Computed values

W3ZrS6Te2 (Imm2); HSE06+D3(BJ); calculated band gap 0.00 eV
BaCa2P2 (P-3m1), (10-11) surface, 14.5 Å film; optB88-vdW; calculated band gap 1.45 eV
(11-20)-oriented NiPdK$_2$H$_6$ surface (P-3m1, No. 164), thickness t = 5.6 Å; hybrid DFT (HSE06); calculated band gap 0.83 eV
(11-20)-oriented HfRb$_2$F$_6$ surface (P-3m1, No. 164), thickness t = 12.2 Å; DFT (PBEsol); calculated band gap 6.34 eV
BaAsP2 (P-1); B3PW91; calculated band gap 1.57 eV
Hf2Pt3Pd, (110) film, about 7 Å thick, with Au for the outermost Pd; hybrid DFT (HSE06); calculated band gap 0.00 eV
(10-11)-oriented hcp Ag surface (P6$_3$/mmc, No. 194), thickness t = 6.6 Å; SCC-DFTB (tight binding); calculated band gap 0.00 eV [experiment: bulk Ag (Fm-3m): band gap 0 eV (a metal, no gap)]
AlB2-type YB2 (P6/mmm), (10-11) surface, 6.8 Å film; DFT (r2SCAN); calculated band gap 0.00 eV [experiment: bulk YB2 (P6/mmm): band gap 0 eV (metallic, no gap)]
AuPt$_2$Fe, thin film exposing the (11-20) face, ca. 8 Å thick, outermost gold exchanged for lithium; hybrid DFT (HSE06); calculated band gap 0.00 eV
(100)-oriented SnPd$_3$ surface (I4/mmm, No. 139), thickness t = 6.1 Å; hybrid DFT (HSE06); calculated band gap 0.00 eV
MnO$_2$, thin film exposing the (001) face, ca. 10 Å thick, outermost oxygen exchanged for selenium; PBEsol+DMFT; calculated band gap 0.00 eV
(11-20)-oriented PtNi surface (P3m1, No. 156), thickness t = 5.3 Å; hybrid DFT (HSE06); calculated band gap 0.00 eV [experiment: bulk Pt0.5Ni0.5 (alloy, disordered fcc, Fm-3m): band gap 0 eV (a metal, no gap)]
HfTaC2 (P4/nmm); hybrid DFT (HSE06); calculated band gap 0.00 eV
(110)-oriented La$_5$Ca surface (P4/mmm, No. 123), thickness t = 10.3 Å; hybrid DFT (HSE06); calculated band gap 0.00 eV
(010)-oriented Cu$_2$SiSe$_3$ surface (Cc, No. 9), thickness t = 5.8 Å; hybrid DFT (HSE06); calculated band gap 0.46 eV
(11-20)-oriented Al$_4$NiYGe$_2$ surface (R-3m, No. 166), thickness t = 6.1 Å; DFT (PBEsol); calculated band gap 0.00 eV
(100)-oriented Ni$_2$CoMoSi$_5$ surface (Imm2, No. 44), thickness t = 7.6 Å; DFT (PBEsol); calculated band gap 0.00 eV
(10-10)-oriented Sn$_2$Pd$_4$YMg surface (R-3m, No. 166), thickness t = 5.3 Å; DFT (PBEsol); calculated band gap 0.00 eV
(10-10)-oriented Zr$_6$GeBi$_2$ surface (P-62m, No. 189), thickness t = 13.2 Å; HISS; calculated band gap 0.00 eV
In$_3$La$_5$ (I4/mcm, No. 140); HISS; calculated band gap 0.00 eV
(010)-oriented BiNa$_2$Fr surface (Pmmn, No. 59), thickness t = 7.6 Å; MS-B86bl; calculated band gap 0.38 eV
ScRhCu2 (I4/mmm); DFT (r2SCAN); calculated band gap 0.00 eV
PtCa$_2$P (Amm2, No. 38); hybrid DFT (HSE06); calculated band gap 0.00 eV
NdGdO$_2$ (R-3m, No. 166); rMS-RPBEl; calculated band gap 0.00 eV
(11-20)-oriented GdB$_2$ surface (P6/mmm, No. 191), thickness t = 4.9 Å; hybrid DFT (HSE06); calculated band gap 0.00 eV
(100)-oriented YAsO surface (Imm2, No. 44), thickness t = 7.8 Å; SG4; calculated band gap 0.00 eV
NbWGe2Si2 (C2/m), (100) surface, 12.2 Å film; DFT (PBEsol); calculated band gap 0.00 eV
W$_8$Nb$_2$Ta (C2/m, No. 12); hybrid DFT (HSE06); calculated band gap 0.00 eV
(100)-oriented B19 PdTi surface, thickness t = 6.8 Å; hybrid DFT (HSE06); calculated band gap 0.00 eV
Ta3NbAu8 (Immm); hybrid DFT (HSE06); calculated band gap 0.00 eV
ZnCaBa, thin film exposing the (100) face, about 14 Å thick, orientation given in the ordered crystal's axes, with magnesium in place of the outermost calcium; hybrid DFT (HSE06); calculated band gap 0.00 eV
(100)-oriented PdIr$_2$Si$_2$ surface (P4/mbm, No. 127), thickness t = 7.0 Å; HSEsol+SOC; calculated band gap 0.00 eV